crystal & space group & case & experiment & theory & remark & result \\
\hline
trigonal germanium monosulfide (GeS) & No. 156 & +2% (0001) biaxial strain, out-of-plane dimension fixed & unstrained GeS (Pnma): band gap 1.59 eV (single crystal, room-temperature absorption) & HSE06 & - & calculated band gap 1.2 eV \\
tetragonal Cd$_{2}$AgZn & No. 99 & - & - & HISS & - & density of states within about 0.2 eV of the Fermi level 0.209 states/eV per atom; mean Fermi velocity 14.25 10⁵ m/s \\
B2 TiAl & Pm-3m & - & - & r²SCAN+rVV10 & doubtful: it includes the strain energy of another functional's geometry & energy relative to the P4/mmm structure 140.2 meV/atom \\
tetragonal MgCdTe$_{2}$ & No. 115 & (001) in-plane biaxial strain of +1.5% & - & TASK & - & calculated band gap 2.8 eV \\
rhombohedral Ge$_{5}$Si$_{3}$ & No. 160 & uniaxial strain ∥ [11$\bar{2}$0]: -1.2% & - & Tersoff (force field) & - & volume 21 Å³/atom \\
Zr2SnS2Se4 & P3m1 & +1.2% uniaxial strain along [11-20] & - & r²SCAN+D3(BJ) & - & volume 25 Å³/atom \\
hexagonal AuZn$_{5}$ & No. 189 & (0001) in-plane biaxial strain of -0.5% & - & PBEsol & without LO-TO splitting & highest zone-center phonon 205 cm-1 \\
tetragonal BeGaAlSe$_{4}$ & No. 82 & - & - & r²SCAN & - & calculated smallest direct gap 2.338 eV \\
rhombohedral CdHgZn$_{2}$O$_{4}$ & No. 160 & - & - & SevenNet-0 (machine-learned potential) & - & volume 15 Å³/atom \\
Ra2YPO6 & Fm-3m & - & - & PET-MAD-S 1.6 (machine-learned potential) & - & volume 14 Å³/atom \\
orthorhombic Ta$_{2}$FeCoPd$_{4}$ & No. 65 & - & - & PBEsol+DMFT & - & largest lasting moment of a d shell in the paramagnet 1.911 μB; largest instantaneous moment of a d shell 2.358 μB; mass enhancement of the quasiparticles 3.414 \\
tetragonal CdHg$_{3}$Te$_{4}$ & No. 115 & - & - & PET-MAD-S 1.6 (machine-learned potential) & - & formation energy -0.3 eV/atom \\
AcCuOTe & P4/nmm & +1% biaxial strain in the (001) plane & - & HSE06 & - & calculated band gap 2.2 eV \\
orthorhombic ZrHfN$_{2}$ & No. 59 & - & - & r²SCAN & - & volume 12 Å³/atom \\
orthorhombic Rb$_{4}$I$_{3}$BrF$_{4}$ & No. 38 & uniaxial strain ∥ [001]: +0.5% & - & PBEsol & - & energy relative to the unstrained cell 0.113 meV/atom; uniaxial stress, positive in tension 0.247 GPa \\
AgH4MoNO4 & I-4 & - & - & rVV10 & - & calculated smallest direct gap 3.007 eV \\
monoclinic Cs$_{3}$KAg$_{2}$As$_{2}$ & No. 6 & - & - & PBEsol & - & longitudinal speed of sound in a polycrystal 2.435 km/s; transverse speed of sound in a polycrystal 1.252 km/s; elastic Debye temperature 129.2 K \\
monoclinic Pd$_{4}$AuSn & No. 12 & - & - & PBEsol & without LO-TO splitting & highest zone-center phonon 204 cm-1 \\
trigonal PdAuIn$_{2}$ & No. 164 & (0001) in-plane biaxial strain of +1.5% & - & PET-OMat-S (machine-learned potential) & without LO-TO splitting & highest zone-center phonon 173 cm-1 \\
rhombohedral BaSrTe$_{2}$ & No. 166 & ε = +3% along [11$\bar{2}$0], all other strain components zero & - & PBEsol & - & static dielectric constant 13 \\
tetragonal Sr$_{3}$Cr$_{2}$O$_{6}$ & No. 139 & - & - & r²SCAN & - & density 5.133 g/cm³; mean distance to the nearest neighbour 2.076 Å; lattice constant a 3.884 Å; lattice constant c 19.86 Å; mean distance from the Cr site to its 5 nearest neighbours 1.947 Å \\
tetragonal MgZnTe$_{2}$ & No. 122 & +1% (110) biaxial strain, out-of-plane dimension fixed & - & PBEsol & - & lowest optical phonon at the zone centre (negative if imaginary) 52.98 cm⁻¹ \\
tetragonal CaCd$_{2}$GeSi & No. 107 & - & - & MACE-MPA-0 (machine-learned potential) & - & formation energy -0.2 eV/atom \\
rhombohedral nickel stannate (NiSnO$_{3}$) & No. 148 & uniaxial strain ∥ [11$\bar{2}$0]: -0.75% & - & HSE06 & - & lattice constant a 5.247 Å; lattice constant c 14.01 Å; density 6.760 g/cm³; mean distance to the nearest neighbour 2.028 Å; shortest distance from Ni to its first shell of neighbours 2.055 Å; longest distance from Ni to its first shell of neighbours 2.150 Å \\
orthorhombic Mg$_{2}$GaPN$_{4}$ & No. 31 & (001) in-plane biaxial strain of -0.8% & - & r²SCAN & - & lattice constant a 6.095 Å; lattice constant b 5.588 Å; lattice constant c 5.099 Å; density 3.927 g/cm³; mean distance to the nearest neighbour 1.776 Å; shortest distance from N to its first shell of neighbours 1.641 Å \\
Hf2TaCN2 & I4mm & on the lattice of Hf2ZrCN2 & - & vdW-DF3-opt1 & - & density of states within about 0.2 eV of the Fermi level 0.282 states/eV per atom \\
diyttrium carbide electride & No. 166 & [11$\bar{2}$0], [1$\bar{1}$00] shear strain component = +1.5% & - & PET-OMat-S (machine-learned potential) & - & energy relative to the unstrained cell 0.762 meV/atom; shear stress 0.702 GPa \\
orthorhombic CuSiSO$_{2}$ & No. 26 & pressure: 4 GPa & - & r²SCAN+rVV10 & doubtful: the k-mesh, or the interpolation on it, may be too coarse & largest spin moment on one atom 0.255 μB \\
orthorhombic BaSrIr$_{2}$Ge$_{6}$ & No. 38 & - & - & optB88-vdW & doubtful: it includes the strain energy of another functional's geometry & formation energy -0.5 eV/atom \\
rhombohedral Hg$_{2}$Zn$_{4}$S$_{5}$Se & No. 160 & - & - & PBEsol & - & elastic constant C13 47.10 GPa; elastic constant C33 128.4 GPa; elastic constant C44 22.19 GPa; Poisson's ratio (Hill average) 0.337; longitudinal speed of sound in a polycrystal 4.199 km/s; transverse speed of sound in a polycrystal 2.084 km/s \\
orthorhombic arsenic(III) oxide (As$_{2}$O$_{3}$) & No. 62 & - & As2O3 (P21/c): volume 15.41 Å³/atom (diffraction) & r²SCAN+D3(BJ) & - & volume 14 Å³/atom \\
Sr3BrCl5 & Amm2 & - & - & LDA & - & mean electronic relative permittivity 3.331; long-wavelength refractive index (mean over directions) 1.825 \\